Calculated properties

DFT-PBEsol predicts that TiO2 (space group P3121) has a unit-cell parameter a of 5.708 angstrom, a cell length c of 6.269 angstrom, a volumetric mass density of 2.249 g/cm3, an average nearest-neighbour interatomic distance of 1.807 angstrom and a closest interatomic contact involving titanium of 1.807 angstrom. When TiO2 (phase not stated) is measured, the density is 4.26 g/cm³.

GW (G0W0 from PBE) gives AlN (under uniaxial strain of +1.5% in the [11-20] direction) a calculated band gap of 5.67 eV. When unstrained AlN (P63mc) is measured, the band gap is 6.02 eV.

DFT-PBEsol gives CaMn2Te3 (space group P-3m1) (remark: not the ground state) an enthalpy of formation of -0.42 eV per atom.

DFT-PBEsol gives Pd3Fe (space group Pm-3m) (on the lattice of Ni3Fe) a magnetic moment per atom of 0.93 μ_B/atom. Experimentally, unstrained Pd3Fe (Cu3Au type (L1_2), Pm-3m) has a saturation moment per atom of 0.975 μB.

PET-OMat-S (machine-learned potential) gives FePt3Ni2 (space group P2/m) ((001) in-plane biaxial strain of +1.6%) an atomic volume of 13.7 A^3/atom.

PW91+U predicts that Ag2CoSnO4 (space group C2/m) (ferromagnetic) has a maximum site-projected spin moment of 2.727 Bohr magnetons.

DFT-PBE gives AgAu2In3 (space group P3m1) (remark: doubtful: it includes the strain energy of another functional's geometry) an enthalpy of formation of 0.02 eV per atom.

HSE06@PBE predicts that ordered Zn0.5Hg0.5S (space group P-4m2) (keeping the CdHgS2 lattice) has a calculated band gap of 1.23 eV.

DFT-PBEsol predicts that rhombohedral GeSe has an elastic tensor component C44 of 45.79 GPa, a VRH Poisson's ratio of 0.214, a polycrystalline longitudinal sound velocity of 4.131 km s⁻¹, a transverse acoustic velocity vT in polycrystalline form of 2.492 km s⁻¹ and a Debye temperature from elastic constants of 294.0 K.

PET-OMat-S (machine-learned potential) gives TaWCo6 (space group P-6m2) an elastic tensor component C44 of 109.0 GPa, a VRH Poisson's ratio of 0.282, a polycrystalline longitudinal sound velocity of 5.671 km s⁻¹, a transverse acoustic velocity vT in polycrystalline form of 3.124 km s⁻¹ and a Debye temperature from elastic constants of 455.9 K.

PET-MAD-S 1.6+D3(BJ) (machine-learned potential) predicts that HfNF (space group F-43m) (-1.2% uniaxial strain along [111]) has an E(ε) − E(0) of 0.701 meV/atom and a uniaxial normal stress (compression negative) of -1.731 GPa.

DFT-PBE predicts that Mn2PdZn (space group P4/mmm) (remark: not the ground state) has a unit-cell parameter a of 3.122 angstrom, a cell length c of 6.023 angstrom, a volumetric mass density of 7.970 g/cm3, an average nearest-neighbour interatomic distance of 2.664 angstrom, a minimum first-shell coordination distance d_min of Pd of 2.688 angstrom and a longest Pd bond length in the first coordination shell of 3.122 angstrom.

DFT-PBE predicts that an atomically thin sheet of GaAsSe2Te has a calculated smallest direct gap of 0.850 eV.

DFT-r2SCAN predicts that LiBr (space group Pm-3m) has an enthalpy of formation of -1.54 eV per atom. When LiBr (NaCl type, Fm-3m) is measured, the formation enthalpy is -83.9 kcal/mol (298 K).

PET-OMAD-S (machine-learned potential) predicts that W2TeReO12 (space group Pmmm) (remark: without LO-TO splitting) has a highest Γ-point phonon frequency of 939 1/cm.

DFT-PBEsol predicts that TlCl (space group Cmcm) ((100) in-plane biaxial strain of +1%) has a lowest Γ-point phonon frequency excluding acoustic modes (imaginary reported as negative) of 22.19 1/cm, a ⟨ε∞⟩ of 5.266 and a n∞ (orientational average) of 2.295. Measurements on unstrained TlCl (CsCl type, Pm-3m) find an electronic permittivity of 5.1 (infrared reflectivity oscillator fit). Measurements on unstrained TlCl (Pm-3m) find a refractive index of 2.247 (at 589 nm, 298 K).

SevenNet-0 (machine-learned potential) gives ZrTi2SnO8 (space group Imm2) an atomic volume of 11.9 A^3/atom.

DFT-r2SCAN predicts that α-AlF3 (space group R-3c) has an electron effective mass of 0.55 m_e.

Tersoff (force field) gives ordered Si0.25Ge0.75 (space group P-4m2) ((001) in-plane biaxial strain of +2.4%) an E(ε) − E(0) of 11.61 meV/atom and an average of the two in-plane principal stresses (tension taken as positive) of 3.423 GPa.

DFT-PBEsol predicts that Ru2CuNi (space group Pmmm) has a calculated band gap of 0.00 eV.

MACE-MPA-0 (machine-learned potential) gives Fe2CoNi (space group P4/mmm) a bulk modulus of 151 GPa.

DFT-PBEsol gives PdCuAl2 (space group P-3m1) a lowest Γ-point phonon frequency excluding acoustic modes (imaginary reported as negative) of 142.7 1/cm.

PET-OMat-S (machine-learned potential) predicts that CuAl2B6 (space group C2/m) ((001) in-plane biaxial strain of -3.6%) has an atomic volume of 8.3 A^3/atom.

DFT (LDA) gives WMoTe4 (space group Pm) an average DOS within approximately ±0.4 eV of the Fermi level of 0.324 states/eV per atom.

B3LYP gives FeSi-type OsSi a calculated smallest direct gap of 1.595 eV. Experiment gives it a band gap of 0.34 eV (direct).

DFT-PBEsol predicts that ordered Mg0.4Zn0.6O (space group R3m) has an electron effective mass of 0.22 m_e.

DFT-r2SCAN predicts that willemite-II Si3N4 (at 20 GPa) has a calculated smallest direct gap of 5.085 eV. Experiment gives Si3N4 (Fd-3m) at ambient pressure a band gap of 4.85 eV (powder, soft X-ray emission and absorption).

PET-MAD-S 1.6 (machine-learned potential) predicts that ordered Si0.5Ge0.375Sn0.125 (space group Cm) (under uniaxial strain of +1.6% in the [010] direction) has an E(ε) − E(0) of 2.014 meV/atom and a uniaxial normal stress (compression negative) of 1.751 GPa.

DFT-PBEsol predicts that cubic BaTiO3 (+1.5% [001]/[110] shear strain) has an average nearest-neighbour interatomic distance of 2.154 angstrom, a minimum first-shell coordination distance d_min of O of 1.992 angstrom and a longest O bond length in the first coordination shell of 1.992 angstrom.

r2SCAN+rVV10 predicts that WTa3SeTe7 (space group Pm) has a volumetric mass density of 9.060 g/cm3, an average nearest-neighbour interatomic distance of 2.754 angstrom, a unit-cell parameter a of 6.520 angstrom, a unit cell dimension b of 3.519 angstrom, a cell length c of 13.57 angstrom and an interaxial angle β in the conventional cell of 90.51 deg.

DFT-r2SCAN gives TaWTiN3 (space group P-62c) an average DOS within approximately ±0.4 eV of the Fermi level of 0.127 states/eV per atom.

PBE+D3(BJ) predicts that VWSe2Te2 (space group P3m1) (keeping the NbWSe2Te2 lattice) has an average DOS within approximately ±0.4 eV of the Fermi level of 0.334 states/eV per atom, a spin polarisation near the Fermi level of -23.27 % and a maximum site-projected spin moment of 0.823 Bohr magnetons.